GaAl6As7 in I-4m2
functional: PBEsol
static dielectric constant ε0: 12.0

CuZrP2 in P4/nmm
functional: r2SCAN
phonon resistivity ρph perpendicular to c at T = 300 K: 21.87 μΩ-cm
ρph(300 K) along c: 74.59 μΩ-cm
electron-phonon interaction constant lambda: 0.562
electron mean free path at 300 K: 5.281 nm

Y3Zr3Sb5As in Cm
functional: PBEsol
E_form: -0.99 eV atom⁻¹

LiRuF6 in P312, ε_biax = +3% in the (11-20) plane
functional: r2SCAN+D3(BJ)
largest single-site spin moment (m_max): 1.833 μB
strain energy: 4.588 meV/atom
mean in-plane stress σ∥ (positive = tensile): 1.992 GPa

Ca3Lu4O9 in R32
functional: r2SCAN
electron band mass: 0.43 m_0

BaTaN2 in R-3m
functional: PBEsol
elastic Debye temperature θD: 475.0 K

NbTiC2 in P4/mmm, on the lattice of ZrTiC2
functional: r2SCAN+D3(BJ)-ATM
density of states N(E) averaged over approximately EF ± 0.2 eV: 0.334 states/eV per atom
mean carrier speed at the Fermi energy: 6.251 10⁵ m/s
directionally averaged bare plasma frequency: 5.719 eV
ωp (basal plane): 5.654 eV
ħω_p,c: 5.847 eV
ρ0λ averaged over transport directions: 10.20 10⁻¹⁶ Ω m²

YTiAl4 in F-43m, constrained to the YScAl4 lattice
functional: N12
density of states N(E) averaged over approximately EF ± 0.2 eV: 0.549 states/eV per atom

β-MoB2, at 10 gigapascals
functional: optB86b-vdW
calculated band gap: 0.00 eV
experiment: MoB2 (phase not stated) at ambient pressure: band gap 0 eV (a metal, no gap)

HfZrSnC in P-3m1
functional: r2SCAN
mean atomic volume: 17.7 A^3/atom

RbCl2F in P4/mmm
functional: vdW-DF-C09
remark: without LO-TO splitting
highest phonon wavenumber at q = 0 (without LO–TO splitting): 433 cm-1

Nb4VCN4 in P-6m2
functional: HSE06
min. optical phonon freq. at Γ (imag. as negative): 108.7 cm-1

Sr2AuO2I in R-3m
functional: r2SCAN+D3(BJ)
calculated band gap: 2.82 eV

InGa3P2As2 in P-4m2
functional: r2SCAN
calculated band gap: 1.11 eV

CrRu3 in Pm-3m
functional: SevenNet-l3i5 (machine-learned potential)
min. optical phonon freq. at Γ (imag. as negative): 71.43 cm-1

SnCd3SeTe3 in R3m
functional: PET-OMAD-S (machine-learned potential)
K0: 53 GPa

ceria (CeO2) in Fm-3m, [110] axis strained uniaxially by +0.8%
functional: PBEsol
mean atomic volume: 13.1 A^3/atom
experiment: unstrained CeO2 (Fm-3m): volume 13.18 Å³/atom (298 K, diffraction)

ordered PtSi0.25Ge0.75 in Cm
functional: AM05
density of states N(E) averaged over approximately EF ± 0.2 eV: 0.362 states/eV per atom

NbMn4Pb in F-43m
functional: LDA
density of states N(E) averaged over approximately EF ± 0.2 eV: 1.361 states/eV per atom
spin polarisation near the Fermi level: 15.16 %
largest single-site spin moment (m_max): 0.689 μB

SrRuSi3 in I4mm
functional: PET-OMat-S (machine-learned potential)
mean atomic volume: 18.4 A^3/atom

Au4GeBi2S in I4/mmm
functional: r2SCAN+D3(BJ)-ATM
calculated band gap: 0.00 eV

Nb3CuAu2Zn6 in Cmmm
functional: PBEsol
density of states N(E) averaged over approximately EF ± 0.4 eV: 0.404 states/eV per atom
polycrystalline shear modulus in the Voigt-Reuss-Hill approximation: 55.01 GPa
VRH Young's modulus: 147.2 GPa
ω_max(Γ) of the simulation cell: 236.8 cm-1
energy relative to the composition-weighted average of NbCuZn2 and NbAuZn2 in their P4/mmm forms: -5.475 meV/atom
VRH Poisson's ratio: 0.338

Al4BAs3Sb2 in Cm, on the lattice of Ga4BAs3Sb2
functional: r2SCAN
remark: without LO-TO splitting
highest phonon wavenumber at q = 0 (without LO–TO splitting): 577 cm-1

SnPb4SeTe4 in C2/m, [001] axis strained uniaxially by +1%
functional: MACE-MPA-0 (machine-learned potential)
mean atomic volume: 33.9 A^3/atom

YVO4 in P4/nbm
functional: r2SCAN
E_form: -3.22 eV atom⁻¹

Cu2InBSe4 in I-4
functional: PBEsol
remark: doubtful
static dielectric constant ε0: 14.0

ordered Cd0.5Zn0.5S0.5Se0.5 in P3m1
functional: Stillinger-Weber (force field)
remark: without LO-TO splitting
highest phonon wavenumber at q = 0 (without LO–TO splitting): 426 cm-1

ordered CdS0.5Se0.5 in P-4m2
functional: PBEsol
mean atomic volume: 26.5 A^3/atom

LiTe2S in Cm
functional: r2SCAN
mean atomic volume: 26.6 A^3/atom

Pd2AlSn3 in Pn-3m
functional: PBEsol
K0: 98 GPa

Ba2NiAuAs2 in P-6m2
functional: optB86b-vdW
remark: doubtful: it includes the strain energy of another functional's geometry
E_form: -0.83 eV atom⁻¹

NaPt2S3 in R-3m
functional: r2SCAN+SOC
electron band mass: 0.45 m_0